- Ba4CoO5 (Pmmm): DFT-r2SCAN formation energy from the elements -2.43 eV atom⁻¹
- WB (Pnma): DFT-PBE mean atomic volume 10.5 Å3/atom [experiment: WB (I41/amd): volume = 10.27 Å³/atom (diffraction)]
- KBiO2 (R-3m): r²SCAN+rVV10 mean atomic volume 17.2 Å3/atom [experiment: KBiO2 (C2/c): volume = 18.92 Å³/atom (diffraction)]
- AuCd (Cmcm): DFT-r2SCAN mean atomic volume 19.4 Å3/atom [experiment: AuCd (Pm-3m): volume = 18.30 Å³/atom (diffraction)]
- Na3Sr3AlP4 (P6_3mc): r²SCAN+rVV10 formation energy from the elements -1.01 eV atom⁻¹
- LiUTaO6 (P312): DFT-r2SCAN net magnetic moment μ 0.00 μB per atom
- Lu(OH)F2 (Pnma): DFT-PBE D_calc 7.06 g/cm3, energy above the lowest-energy combination of other phases 103 meV atom⁻¹, cohesive energy of the solid 5.34 eV atom⁻¹
- RbMn4AsTe3 (Cmcm): r²SCAN+rVV10 net magnetic moment μ 0.00 μB per atom